Computed values

formula & space group & case & method & calculated band gap [eV] & experiment \\
\hline
In3AlO6 & R-3 & start: r²SCAN & GW (G₀W₀@r²SCAN) & 3.81 & - \\
Sr2NH & R-3m & - & r²SCANh & 2.72 & - \\
Si3As4 & P-43m & - & evGW0 & 1.13 & - \\
NaSrB12 & Fm-3m & - & r²SCAN & 0.00 & - \\
GaCl2 & Pnna & - & HSE & 5.29 & - \\
Tl4SiS4 & Cc & - & HSE & 2.67 & Tl4SiS4 (phase not stated): band gap = 2.2 eV \\
NaAc3Se4 & Cmmm & - & r²SCAN+rVV10 & 0.00 & - \\
Mn2Co3Al & P-3m1 & - & r²SCAN & 0.00 & - \\
Cs2KMoCl6 & Fm-3m & - & HSE & 3.65 & - \\
YbSe2 & I4/mcm & - & r²SCAN & 0.00 & - \\
Zn2Al2S5 & P2_1 & - & HSE & 4.23 & - \\
CaHfN2 & R-3m & - & r²SCAN+rVV10 & 0.83 & - \\
Na2Sb4O7 & C2/c & - & r²SCANh & 3.99 & - \\
double perovskite Ca3WO6 & - & - & HSE & 4.76 & band gap = 3.6 eV (powder, diffuse reflectance) \\
La2WN3 & Immm & - & r²SCAN & 0.00 & - \\
Ge4SiSe6 & Cc & - & DD-r²SCANH with spin-orbit coupling & 1.85 & - \\
Zr3AlC2 MAX phase & P6_3/mmc & - & r²SCAN+rVV10 & 0.00 & - \\
In4Se3S & R3m & - & G0W0 with spin-orbit coupling & 1.53 & - \\
melilite-type Sr2ZnGe2OS6 & - & - & r²SCAN+rVV10 & 2.86 & band gap = 3.0 eV (tetragonal) \\
Hg2CdO2(SO4) & P-1 & - & HSE & 3.08 & - \\
BaZnO2 & P3121 & - & an optimally tuned hybrid with spin-orbit coupling & 4.65 & - \\
SrLaO2(O2) & Cm & - & HSE & 1.76 & - \\
LiVO3 & P2_1/c & - & DD-r²SCANH & 5.91 & LiVO3 (C2/c): band gap = 3.1 eV (powder, 295 K, diffuse reflectance) \\
YCuTe2 & P2/m & - & HSE & 0.69 & YCuTe2 (low-temperature trigonal, P-3m1): band gap = 0.6 eV (ceramic) \\